Mn4Al3 intermetallic (C2/m) by r2SCAN meta-GGA -> shear modulus of elasticity 56 GPa, modulus of elasticity 135 GPa
barium ruthenium copper phosphide (Ba2Ru2Cu4P5) (I4/mmm) by r2SCAN meta-GGA -> shear modulus of elasticity 44 GPa, modulus of elasticity 113 GPa
beryllium gallium aluminum oxide (BeGaAlO4) (Imma) by r2SCAN meta-GGA -> shear modulus of elasticity 144 GPa, modulus of elasticity 355 GPa
In3GaN4 (I-42m) by r2SCAN+rVV10 -> shear modulus of elasticity 65 GPa, modulus of elasticity 170 GPa
hexagonal CdTe by r2SCAN+rVV10 -> shear modulus of elasticity 13 GPa, modulus of elasticity 35 GPa [measured: CdTe (F-43m): shear modulus = 13.9 GPa (polycrystal); CdTe (cubic, F-43m): Young's modulus = 36.52 GPa]
SmSn2O3Cl (P4/nmm) by r2SCAN+rVV10 -> shear modulus of elasticity 38 GPa, modulus of elasticity 92 GPa
KWO3F (P21/m) by r2SCAN meta-GGA -> shear modulus of elasticity 17 GPa, modulus of elasticity 46 GPa
magnesium indium telluride (Mg5InTe6) (R-3m) by r2SCAN meta-GGA -> shear modulus of elasticity 23 GPa, modulus of elasticity 61 GPa
potassium cobalt oxide (KCoO2) (P4/nmm) by r2SCAN meta-GGA -> shear modulus of elasticity 23 GPa, modulus of elasticity 62 GPa
HfNiCu2 intermetallic (Pmmn) by r2SCAN meta-GGA -> shear modulus of elasticity 51 GPa, modulus of elasticity 140 GPa
lanthanum tin germanide (LaSnGe) (Cmcm) by r2SCAN meta-GGA -> shear modulus of elasticity 37 GPa, modulus of elasticity 92 GPa
Ag2CdSnSe2S2 (Pc) by r2SCAN+rVV10 -> shear modulus of elasticity 12 GPa, modulus of elasticity 33 GPa
Nb9Rh26Pd9 (Cm) by DFT (PBEsol) -> shear modulus of elasticity 130 GPa, modulus of elasticity 334 GPa
pyrochlore-type La2Zr2O7 by r2SCAN meta-GGA -> shear modulus of elasticity 89 GPa, modulus of elasticity 228 GPa [measured: shear modulus = 94.2 GPa (pyrochlore, ceramic, 298 K, fully dense value, ultrasonic pulse-echo), Young's modulus = 236.2 GPa (polycrystal, 95.5% dense, pulse-echo)]
osmium germanide (OsGe2) (C2/m) by r2SCAN+rVV10 -> shear modulus of elasticity 122 GPa, modulus of elasticity 301 GPa
TcTe7S4O27Cl (P1) by r2SCAN+rVV10 -> shear modulus of elasticity 17 GPa, modulus of elasticity 41 GPa